Al4Se3S2 in C2/m; PET-OMat-S (machine-learned potential) (remark: without LO-TO splitting); highest zone-center phonon: 359 cm⁻¹
TiWMoSe6 in P3m1; HSE06; computed band gap: 0.0 eV
MgLi2SiTe4 in I-42m; PET-OMat-S+D3(BJ) (machine-learned potential) (remark: without LO-TO splitting); highest zone-center phonon: 389 cm⁻¹
Hf6MoCu in Pmmm; PBEsol; volume: 19 Å³ per atom
LaCoGe in P4/nmm, spin-paired calculation; r2SCAN; density of states within about 0.4 eV of the Fermi level: 0.806 states/eV per atom; energy relative to the ferromagnetic start: 131.9 meV per Co atom
Mo2O2ICl7 in P1, -0.75% biaxial strain in the (100) plane; r2SCAN+rVV10; longest distance from O to its first shell of neighbours: 1.703 Å; strain normal to the (100) plane: 0.261 %
GdScP2 in R-3m; PBEsol+SOC; density of states within about 0.2 eV of the Fermi level: 0.134 states/eV per atom; largest spin moment on one atom: 6.746 μB; largest orbital moment on one atom, in size: 0.026 μB
C7H8N4S in P21, at 1 GPa; HSE06+D3; computed band gap: 3.5 eV
Cs2SF2Br4 in I4/mmm; DD-r2SCANH; computed band gap: 3.3 eV
BaCaSnBiO6 in F-43m; OFR2; volume: 15 Å³ per atom
HfTiMoPd in P4mm; SCAN; formation energy: -0.5 eV per atom
CoNi in Pm-3m; PBEsol; volume: 11 Å³ per atom
LiAgCrO4 in I-4; evGW@r2SCAN; onset of strong absorption (10 per μm): 5.625 eV; reflectance at 589 nm: 9.561 %; refractive index at 589 nm: 1.895; extinction coefficient at 589 nm: 0.000; refractive index at 193 nm: 1.823; extinction coefficient at 193 nm: 1.320
Nb6MnAl in Pm-3; HISS; computed band gap: 0.0 eV
MgIrRuFeC in Pmmm; LDA (remark: not the ground state); density of states within about 0.2 eV of the Fermi level: 0.881 states/eV per atom; spin polarisation near the Fermi level: -41.47 %; largest spin moment on one atom: 0.962 μB
Zr4Ir2Co in R-3m, +2% biaxial strain in the (0001) plane; PBEsol; density of states within about 0.2 eV of the Fermi level: 0.722 states/eV per atom; spin polarisation near the Fermi level: 19.51 %; largest spin moment on one atom: 0.940 μB; energy relative to the unstrained cell: 7.808 meV/atom; mean in-plane stress, positive in tension: 3.462 GPa
K3MnZn2F9 in P63/mmc; r2SCAN; computed gap between filled and empty bands at the mesh's k-points, which can be wider than the band gap (0 if under 0.1 eV): 2.75 eV
NbCo2Ag in Pm-3m; PET-OMat-S (machine-learned potential); transverse speed of sound in a polycrystal: 2.312 km/s; elastic Debye temperature: 319.6 K
MgGeZnSe3 in P3m1, at 0.5 GPa; HSE06; change in volume: -0.705 %
Ta2MnS2Se4 in P3m1, spins ferromagnetic; MS-B86bl; computed band gap: 0.0 eV
C6Al2Cl10N2S4 in P-1, P = 2 GPa; rVV10; volume: 20 Å³ per atom; vs expt.: C6Al2Cl10N2S4 (P-1) at ambient pressure: volume = 22.63 Å³/atom (293 K, diffraction)
HfRhIn5 in P4/mmm, P = 2 GPa; LDA; volume: 20 Å³ per atom
ZnCuAg3 in Cm, constrained to the ZnAuAg3 lattice; HSEsol; computed band gap: 0.0 eV
cadmium(II) bromide, 2D slab, ε_yy = +2%, other strain components zero, y in-plane and ⊥ shortest lattice vector; LDA; electron affinity: 4.2 eV